DFT results

| Crystal | Space group | Case | Method | Remark | Result | experimental value |
|---|---|---|---|---|---|---|
| MoSeTe | - | sheet, +2% biaxial strain in its plane | PBEsol | doubtful | IP 5.60 eV | - |
| BiSbTe<sub>3</sub> | R3m | R3m chemical order, 50% hetero-pairs | PBE+D3(BJ) | - | E<sub>f</sub> -0.18 eV per atom | - |
| AlGaS<sub>2</sub>Te | Imm2 | - | LDA | - | calculated band gap 1.83 eV | - |
| tantalum vanadium oxide TaVO<sub>5</sub> | Pm | under 10 GPa pressure | PET-OMAD-S (machine-learned potential) | - | volume per atom 11.1 Å³/atom | TaVO5 (Pnma) at ambient pressure: volume = 16.19 Å³/atom (diffraction) |
| Ta2S5 | Pmmn | - | RPBE | doubtful: it includes the strain energy of another functional's geometry | ΔE (vs. Pmm2 phase) -184.2 meV per atom | - |
| platinum calcium oxide PtCaO<sub>2</sub> | R-3m | - | r2SCAN | - | average DOS within approximately ±0.2 eV of the Fermi level 1.563 states/eV per atom; average Fermi velocity 1.757 10⁵ m/s | - |
| rubidium bismuth oxide RbBiO<sub>2</sub> | R-3m | - | PBE+D3(BJ) | - | elastic stiffness coefficient c<sub>13</sub> 40.89 GPa; elastic stiffness coefficient c<sub>33</sub> 113.4 GPa; elastic stiffness coefficient c<sub>44</sub> 33.83 GPa; Poisson's ratio from the Hill-averaged bulk and shear moduli 0.270; polycrystalline P-wave velocity 4.116 km/s; polycrystalline shear wave velocity 2.311 km/s | - |
| sodium zinc manganese fluoride Na<sub>2</sub>ZnMnF<sub>7</sub> | Imma | - | PBE+U | - | largest local spin magnetic moment μ<sub>spin</sub> 3.830 μ_B | - |
| Zr3N4 | I-43d | - | SevenNet-l3i5 (machine-learned potential) | - | volume per atom 16.4 Å³/atom | - |
| CdHfCl₆ | R3̄m, rhombohedral | - | PBE | doubtful | electron effective mass 1.85 m_0 | - |
| cobalt copper indium antimonide CoCuInSb | Pmn2<sub>1</sub> | - | PBE | - | average DOS within approximately ±0.2 eV of the Fermi level 0.630 states/eV per atom | - |
| HfSSe | P3m1 | -1.2% biaxial strain in the (0001) plane | PBE+D3(BJ) | - | min. optical phonon freq. at Γ (imag. as negative) 110.8 cm-1 | - |